Simulation summary

Within MACE-MPA-0 (machine-learned potential), trigonal YZrSbO₆ (P-31m) is found to have a Voigt–Reuss–Hill shear modulus of 54.38 GPa, an isotropic Young's modulus in the Voigt–Reuss–Hill (VRH) scheme of 140.6 GPa, a maximum zone-centre phonon frequency ω_max of the modelled cell of 674.9 cm⁻¹, an E − E(P312 ordering) of 27.01 meV/atom, an isotropic Poisson ratio (VRH) of 0.292 and a longitudinal sound speed in the polycrystalline material of 5.956 km s⁻¹.
ZrTi2W (P4/mmm) was studied in EAM (force field), where its Voigt–Reuss–Hill shear modulus equals 57.66 GPa, its isotropic Young's modulus in the Voigt–Reuss–Hill (VRH) scheme equals 154.0 GPa, its C11 equals 195.0 GPa, its C12 equals 140.3 GPa, its C13 equals 138.1 GPa and its C33 equals 181.8 GPa.
tetragonal rubidium calcium magnesium antimonide (Rb₂CaMgSb₂) (P-4m2) was studied in DFT-r2SCAN, where its mean atomic volume equals 38 Å^3/atom.
CsHgNO3Cl2 (P63/mmc) was studied in DFT-PBEsol, where its mean atomic volume equals 22 Å^3/atom.
Within DFT-PBEsol, tetragonal Hg₂GeSiP₄ (I-4) is found to have a Voigt–Reuss–Hill shear modulus of 40.74 GPa, an isotropic Young's modulus in the Voigt–Reuss–Hill (VRH) scheme of 104.4 GPa, a C11 of 118.0 GPa, a C12 of 60.28 GPa and a C13 of 62.82 GPa.
Within PET-OMat-S (machine-learned potential), MnCd2 (P4/mmm) (remark: not the ground state) is found to have an E_form of 0.3 eV/atom.
Within SOGGA, monoclinic intermetallic Co₃Pd₈ (C2/m) is found to have a near-Fermi-level density of states (DOS, window half-width ≈ 0.4 eV) of 1.245 states/eV per atom, a spin polarization ratio near the Fermi energy of -53.61 % and a maximum atom-resolved spin moment of 2.037 μB.
Within vdW-DF3-opt1, tetragonal gallium bismuth telluride (Ga₃BiTe₂) (I4/mmm) is found to have an E_form of -0.1 eV/atom.
tetragonal Ti₂Mn₂Co₂GaAl (P-4m2) was studied in PET-OMat-S (machine-learned potential), where its Voigt–Reuss–Hill shear modulus equals 82.97 GPa, its isotropic Young's modulus in the Voigt–Reuss–Hill (VRH) scheme equals 214.0 GPa, its C11 equals 286.8 GPa, its C12 equals 96.63 GPa, its C13 equals 125.1 GPa and its C33 equals 260.9 GPa.
monoclinic InNbO₄ (-0.8% uniaxial strain along [100]) was studied in DFT-PBEsol, where its mean atomic volume equals 12 Å^3/atom. Experiment gives unstrained InNbO4 (P2/c) a volume of 11.96 Å³/atom (diffraction).
Within r2SCAN+rVV10, SiSb4Se7 (P-3m1) is found to have a mean atomic volume of 26 Å^3/atom.
alpha-AgGaO₂ (+1.6% uniaxial strain along [0001]) was studied in DFT-r2SCAN (remark: doubtful), where its directional harmonic mean hole mass ⟨1/mh*⟩⁻¹ equals 0.720 mₑ.
triclinic C₁₂H₁₂Br₄CuN₂ (P-1) (+0.8% biaxial strain in the (100) plane) was studied in PBEsol+DMFT, where its largest paramagnetic-state d-shell local moment at long times equals 0.182 μB and its max. d-shell μ_inst equals 0.544 μB.
Within GW (G₀W₀@r2SCAN), CoRh3As4S4 (R3) is found to have a calculated electronic band gap of 1.7 eV.
Within DFT-PBEsol, L12 YPd3 (Pm-3m) is found to have a mean atomic volume of 17 Å^3/atom. Measurements on YPd3 (Pm-3m) find a volume of 16.74 Å³/atom (diffraction).
Within MS-PBEl, trigonal intermetallic Sr₂In₆Sn (P-3m1) (remark: doubtful) is found to have a near-Fermi-level density of states (DOS, window half-width ≈ 0.2 eV) of 0.460 states/eV per atom.
Within r2SCAN0, tetragonal BeAg₂GeO₄ (I-4) is found to have a mean atomic volume of 12 Å^3/atom.
Within HISS, TaCo2 (Fd-3m) (at 12 GPa) is found to have a net spin moment of 0.7 μB per atom.
Within DFT-PBEsol, hexagonal intermetallic ScCo₅ (P6/mmm) is found to have a net spin moment of 1.1 μB per atom.
monoclinic lanthanum vanadium silicide (La₂V₂Si₃) (C2/m) was studied in DFT-PBEsol, where its calculated electronic band gap equals 0.0 eV.
Within DFT-r2SCAN, cubic intermetallic PuRu (Pm-3m) (+1.6% uniaxial strain along [110]) (remark: doubtful) is found to have a net spin moment of 2.1 μB per atom.
tetragonal intermetallic ScMn₂Zn₄ (I4/mmm) was studied in DFT-r2SCAN (remark: not the ground state), where its net spin moment equals 1.0 μB per atom.
hexagonal yttrium oxide (Y₃O) (P6₃22) was studied in optPBE-vdW, where its near-Fermi-level density of states (DOS, window half-width ≈ 0.2 eV) equals 1.278 states/eV per atom.
Within PET-OMAD-S (machine-learned potential), LiIn2S3I (Cm) is found to have a mean atomic volume of 27 Å^3/atom.